First-principles data

| crystal | space group | functional | result | observed |
|---|---|---|---|---|
| BaLa₂O₄ | No. 63 | DFT-r2SCAN | calculated least direct gap 3.14 eV | - |
| Cs₄Ni₂Co₂O₉ | No. 164 | DFT-r2SCAN | calculated least direct gap 1.00 eV | - |
| HgV₂O₆ | No. 12 | DFT-PBE | calculated least direct gap 2.61 eV | - |
| CsInBr₃ | No. 225 | HSEsol | calculated least direct gap 1.92 eV; density 4.40 g/cm³; energy above competing phases 31 meV/atom | - |
| Ag2PdBr4 | P21/c | DFT-HSE06 | calculated least direct gap 1.88 eV | - |
| cubic CsClO₄ | - | DFT-HSE06 | calculated least direct gap 7.39 eV | - |
| Be₂ScF₇ | No. 15 | PBE0 | calculated least direct gap 10.33 eV; density 1.95 g/cm³; energy above competing phases 11 meV/atom | - |
| Lu2O2Se | P-3m1 | DFT-HSE06 | calculated least direct gap 3.15 eV | - |
| C₃O₃N₃Cl₃ | No. 5 | DFT-HSE06 | calculated least direct gap 4.90 eV | - |
| Cu2WSe4 | I-42m | DFT-HSE06 | calculated least direct gap 2.28 eV | - |
| wurtz-stannite AgCd2GaSe4 | Pmn21 | DFT-HSE06 | calculated least direct gap 1.53 eV | band gap = 1.7 eV (293 K, optical absorption edge) |
| Cu2NiO3 | Pmmn | DFT-r2SCAN | calculated least direct gap 1.16 eV | - |